Formula, Space group, System, Theory, Remark, Calculated energy gap [eV], lab value
NaBr2F, P4/mmm, at 1.5 GPa, PBEsol0, -, 2.04, -
ordered In₀.₅Ga₀.₅N, P3m1, -, HSE06+D3(BJ), -, 1.31, "In0.5Ga0.5N (alloy, wurtzite, P63mc): band gap 1.75 eV (film, 295 K, optical absorption)"
ordered W₀.₅Mo₀.₅S₀.₅Se₁.₅, Cm, +1.8% shear deformation between [010] and [100], DFT (PBE), "doubtful: the k-points may have missed a band edge, or a crossing of bands", 0.78, -
VWMo2S8, P-6m2, on the lattice of TaWMo2S8, optB88-vdW, -, 0.00, -
CsAgP₂S₆, Imm2, -, DFT (PBEsol), -, 0.84, -
YAlN₂, R-3m, -, WC, -, 0.64, -
Sn₂SiGe₃, P3m1, ε_biax = +2% in the (0001) plane, DFT (PBEsol), -, 0.00, -
TaSiC2, P3m1, P3m1 order with 12% unlike pairs, TPSS, -, 0.00, -